Formula, Space group, Case, Functional, Remark, Result, experimental value
PbSiF6, C2/c, -, r2SCAN+rVV10, -, magnetic moment per atom 0.00 Bohr magnetons per atom, -
TiHfZn2N4, "Cc, monoclinic", -, DFT (PBEsol), -, bulk modulus K 182 GPa, -
Li2BC, "P-6m2, hexagonal", spin-orbit: if heavy, DFT (r2SCAN), -, "lowest principal value of ρe-ph at 300 K from r2SCAN with any correction for spin-orbit interaction 6.49 μΩ cm; maximum-to-minimum directional resistivity ratio from r2SCAN with any spin-orbit coupling correction 49.29; phonon-limited resistivity at 77 K from the Ziman formula (r2SCAN, including any spin-orbit correction) 0.68 μΩ cm; (1/ρ)(dρ/dT) of the phonon-limited resistivity at 300 K in r2SCAN with any SOC correction 0.452 % per K; electron transport relaxation time τtr at 300 K (Drude model, r2SCAN, incl. any SOC correction) 23.3 fs; plasma frequency ωp (r²SCAN, with any spin-orbit correction) 4.67 eV", -
Nb3ScO6, "P6322, hexagonal", "gap: HSE06, wavelength: 1550, thickness: 500", DFT (r2SCAN), -, theoretical EP at the smallest direct gap 2.72 eV, -
VKTeO6, "Ima2, orthorhombic", -, r2SCAN+U, -, volume per atom 14.5 A^3/atom, -
Al3BS6, "P21, monoclinic", -, DFT (r2SCAN), -, bulk modulus K 35 GPa, -
OsRe2Zr6, "Cmcm, orthorhombic", -, DFT (r2SCAN), -, theoretical band gap 0.00 eV, -
Re3W5, "P-4m2, tetragonal", -, DFT (r2SCAN), -, magnetic moment per atom 0.00 Bohr magnetons per atom, -
Cr3BeN, Cmcm, -, DFT (r2SCAN), -, largest atomic magnetic moment 1.86 μ_B; magnetic polarization J 0.00 T; magnitude of the spin polarisation P at the Fermi energy 0.00 %, -
Mo2VTi2C4(10-12) surface, "P-3m1, trigonal", -, DFT (PBEsol), -, surface energy γ 2.36 J m⁻², -
Dy2MgTiO6, P21/c, -, hybrid DFT (HSE06), 4f levels left out, theoretical band gap 5.00 eV, -
V4Nb2O9, "P-3c1, trigonal", -, "HSE06, on the structure from r2SCAN+U, of the electrons alone, at long wavelengths", -, HSE06 refractive index 3.163; birefringence Δn calculated with HSE06 0.603, -
CdAg2SiTeS3, "Cm, monoclinic", -, "a thermal average over PBEsol's bands (fitted to HSE06's, with spin-orbit coupling)", -, HSE06 hole conductivity mass m*_cond 0.860 m0, -
P2S3, C2, -, r2SCAN+rVV10, -, shear modulus G 10.8 GPa; Young's modulus 27.3 GPa, -
LaCu2Al3, P6/mmm, -, DFT (r2SCAN), -, shear modulus G 64 GPa; Young's modulus 158 GPa, -
In4RaSe7, "P31, trigonal", -, DFT (r2SCAN), -, E_form -0.98 eV/atom, -
Cs3Bi2V3O12, C2/c, (110) surface, DFT (r2SCAN), perhaps lowered by a distortion, surface energy γ 0.43 J m⁻², -
Hg2Ca, "P6/mmm, hexagonal", spin-orbit: if heavy, "Eliashberg theory (on r2SCAN's linear response, with PBEsol's spin-orbit correction)", -, "Tc (isotropic Migdal–Eliashberg) 0.3 K; superconducting transition temperature from anisotropic Eliashberg theory in r2SCAN, including any correction for spin-orbit coupling 0.6 K; EPC constant λ 0.48; r2SCAN logarithmically averaged phonon energy ħω_log, with the spin-orbit coupling correction if any 5.5 meV; Sommerfeld coefficient γ (r2SCAN, SOC-corrected where applicable) 3.86 mJ/(mol K²); defect-free London length λL calculated with r2SCAN, including the spin-orbit correction if any 49 nm", -
Nb2MgCu4Te8, "I-4m2, tetragonal", "temperature: 600, carriers: holes, doping: 19", r2SCAN's bands with HSE06's correction to the gap (with spin-orbit coupling), -, theoretical SOC-corrected band gap 1.41 eV, -
CdI2-type NiO2, -, "temperature: 600, bands: hse06, carriers: electrons, doping: 19", "AMSET without the carriers' screening of phonons (r2SCAN's bands fitted to HSE06's, with spin-orbit coupling)", -, "electron mobility at 600 K (AMSET) 41 cm2/V·s; electron mobility μe at 600 K along the second-highest-mobility axis (AMSET) 51 cm2/V·s; POP share of the total electron scattering rate at 600 K (pure crystal) 83 %; 1/τ_POP (electrons, pure crystal, 600 K) 33.1 per ps; AMSET-calculated mobility at 600 K for an electron concentration of 10¹⁹ cm⁻³ 22 cm2/V·s; AMSET n-type conductivity at 600 K for n = 10¹⁹ cm⁻³ 35 S/cm", -
MoLaO3, "Pnma, orthorhombic", -, r2SCAN+U, -, theoretical band gap 2.99 eV, -
ZrTiNb2O6N2, P-1, -, DFT (r2SCAN), -, clamped-ion permittivity ε∞ computed with the r2SCAN functional 7.33, -
hexagonal β-CuSCN, -, -, hybrid DFT (HSE06), -, theoretical band gap 3.50 eV, band gap = 3.6 eV
AlCoSi6, "R-3, rhombohedral", -, DFT (r2SCAN), -, magnetic moment per atom 0.00 Bohr magnetons per atom, -
B1 CeS, -, -, DFT (r2SCAN), -, ρ 5.84 g cm⁻³; energy above the convex hull of competing phases -193 meV atom⁻¹; energy of cohesion 5.81 eV/atom; DOS at EF 0.85 per eV per atom, "density = 5.9 g/cm³ (cubic, 293 K), cohesive energy = 288.83 kcal/mol"
CaLi2O, "P4/nmm, tetragonal", -, DFT (r2SCAN), -, magnetic moment per atom 0.00 Bohr magnetons per atom, -
TaZr3C4, "Cmmm, orthorhombic", start: r²SCAN, G₀W₀@r2SCAN, -, τe at 2 eV (G₀W₀) 11.1 fs; G0W0 electron inelastic mean free path at 2 eV 8.7 nm; G0W0 hole lifetime at 2 eV 15.2 fs; inelastic scattering length of holes at 2 eV in the G0W0 approximation 10.4 nm; G0W0 electron inelastic mean free path at 5 eV 1.3 nm, -
SrLa3Mn4Sn4, P4mm, -, DFT (r2SCAN), -, magnetic moment per atom 0.00 Bohr magnetons per atom, -
Os3Ti3SiP2, "P-62m, hexagonal", -, r2SCAN+rVV10, -, bulk modulus K 257 GPa, -
TaZn2, Fd-3m, -, r2SCAN+rVV10, -, volume per atom 14.4 A^3/atom, -
MnGeO4, Cmmm, -, DFT (r2SCAN), -, E_form -1.91 eV/atom, -
Zn2HgAg2, "R-3m, rhombohedral", -, r2SCAN+rVV10, -, volume per atom 16.8 A^3/atom, -